In experiments on NbSi2 (P6422), the volume is 14.60 Å³/atom (diffraction). At the r2SCAN level, C40 NbSi$_{2}$ (P6$_{4}$22, no. 181) shows a cell volume per atom of 14.5 A^3/atom.